DFT-PBE gives ordered Mg0.2Cd0.8Te(100) in Imm2, No. 44 (4.7-Å-thick slab) an electron affinity (EA) of 3.43 eV.
DFT-PBEsol gives Ta2B(001) in Pbcn, No. 60 (5.6-Å-thick slab) a DOS within ~0.2 eV of EF of 0.860 states/eV per atom.
DFT-PBEsol predicts that Na3Cu2F5(110) in I4/mmm, No. 139 (7.1-Å-thick slab) has an average nearest-neighbor distance of 2.053 angstrom, a vertical distance between the film's topmost and bottommost nuclei of 5.788 angstrom and a minimum interatomic distance of 1.907 angstrom.
Experiment gives InBO3 (R-3c) a band gap of 5.4 eV (powder). PBE0 gives calcite-type InBO3 a calculated largest Eg near the Fermi energy of 5.447 eV and a calculated energy separation between the highest filled and lowest empty states of 5.447 eV.
MACE-MPA-0+D3(BJ) (machine-learned potential) predicts that Cd substituting for Al in alpha-RbAlF4 in P4/mbm (1 in 4) has an energy of substitution of 8.13 eV.
PW91 gives L11 PtCu in R-3m a ⟨vF⟩ of 7.439 10⁵ m/s.
DFT-PBEsol predicts that the (110) surface of HfTiO4 in Pmc21 (10.7 Å film) has an average nearest-neighbor distance of 1.872 angstrom, a vertical distance between the film's topmost and bottommost nuclei of 9.362 angstrom and a minimum interatomic distance of 1.786 angstrom.
DFT-PBEsol predicts that ScZnInO4(11-20) in R3m, No. 160 (3.4-Å-thick slab) has an ionisation energy of 6.02 eV.
PET-OMat-S (machine-learned potential) predicts that a 2D form of WReSe4 in Cm, No. 8 (1 ML) (remark: doubtful: it includes the strain energy of another functional's geometry) has an enthalpy of formation of -0.34 eV/atom.
MACE-MPA-0 (machine-learned potential) predicts that ilmenite NiTiO3(0001) in R-3, No. 148 (4.6-Å-thick slab) has a surface formation energy of 1.91 J/m^2.
mBJ gives BaCaSr2Zr4O12 in Imm2, No. 44 (remark: doubtful) a hole effective mass mh* harmonically averaged over directions of 2.048 m₀.
DFT-PBE predicts that a neutral Zr-on-Ti antisite in ZrTiSi4 in Amm2 (30-atom cell) has an average outward breathing displacement of the defect's nearest neighbours of 0.053 angstrom and a maximum host-atom displacement of 0.067 angstrom.
PET-OMat-S (machine-learned potential) predicts that NbVN2 in P-6, No. 174 has an enthalpy of formation of -1.03 eV/atom.
RPBE predicts that Heusler Ni2MnIn(110) (4.2-Å-thick slab) has a calculated bandgap of 0.00 eV.
WC predicts that ZrNbBSi(11-20) in R3m, No. 160 (5.1-Å-thick slab) has a DOS within ~0.2 eV of EF of 0.673 states/eV per atom.
In the lab, Ga3AlN4 (alloy, P63mc) shows a band gap of 3.95 eV (film, 106 nm, 300 K, spectroscopic ellipsometry). DFT-PBEsol predicts that Ga3AlN4 in Cm has a calculated bandgap of 2.15 eV.
revPBE+D3 gives InAlAsSb(11-20) in R3m, No. 160 (4.3-Å-thick slab) a calculated bandgap of 1.64 eV.
HSEsol predicts that the (11-20) surface of NaBeAs in P63/mmc (9.6 Å film) has an electron affinity (EA) of 2.92 eV.
Experimentally, bulk ZnO (zinc blende, F-43m) has a band gap of 3.27 eV. HSE06@PBE gives ZnO(110) in F-43m, No. 216 (9.8-Å-thick slab) a calculated bandgap of 2.70 eV.
DFT-PBEsol gives the P(As) defect in ordered Rh2Sb0.5As0.5 in R-3m, No. 166 (25% P doping) a DOS within ~0.4 eV of EF of 0.419 states/eV per atom.
DFT-PBE gives ordered Ge0.5Si0.5O2(100) in P21, No. 4 (13.2-Å-thick slab) a surface formation energy of 1.39 J/m^2.
LAK gives ZrSn3Se8 in P-3m1 an average electron effective mass of 0.46 m₀.
DFT-PBEsol predicts that the V(In)^{0} defect in InAlAsP in Pmm2, No. 25 (32-atom supercell) (remark: doubtful: the moment doesn't fit the electron count, so bands are partly filled on this k-mesh) has a total spin magnetic moment of the cell of 0.719 μB and a highest spin moment of any atom of 0.082 μB.
Measurements on Mn3AgN (Pm-3m) find a volume of 12.99 Å³/atom (diffraction). SevenNet-l3i5 (machine-learned potential) predicts that antiperovskite Mn3AgN in Pm-3m, No. 221 has an atomic volume of 12.8 Å3/atom.
SevenNet-l3i5 (machine-learned potential) predicts that the Te(Pd)^{0} defect in PdTe2 in P-3m1, No. 164 (27-atom simulation cell, Pd-rich chemical potentials) has a ΔEf of 1.99 eV.
GFN1-xTB (tight binding) predicts that ordered Si0.125Ge0.875 in Cm, No. 8 has a calculated bandgap of 0.00 eV.
DFT (LDA) predicts that TaW(010) in Cmme, No. 67 (4.6-Å-thick slab) has a DOS within ~0.2 eV of EF of 1.288 states/eV per atom.
DFT-PBE gives In3GaN2As2 in Pm a DOS within ~0.4 eV of EF of 0.125 states/eV per atom.
HSE06@PBE gives the Si(i)^{0} defect in GeSi2N4 in I-42d, No. 122 (28-atom supercell) (remark: doubtful) a calculated largest Eg near the Fermi energy of 1.505 eV.
PBE0@PBE gives Tl2Ga2STe3 in Cmcm, No. 63 a calculated bandgap of 1.65 eV.
DFT-PBEsol predicts that the V(Ge)^{0} defect in ordered Sn0.5Ge0.5O2 in Pnc2, No. 30 (24-atom supercell) has an average outward breathing displacement of the defect's nearest neighbours of 0.096 angstrom and a maximum host-atom displacement of 0.309 angstrom.
DFT-PBE predicts that ZrMoN2 in P-6m2, No. 187 has a bulk modulus B0 of 279 GPa.